With PET-MAD-S 1.6 (machine-learned potential), we obtain for hcp Mg an average volume per atom of 23 Å3/atom. Experimentally, Mg (P63/mmc) has a volume of 23.24 Å³/atom (diffraction).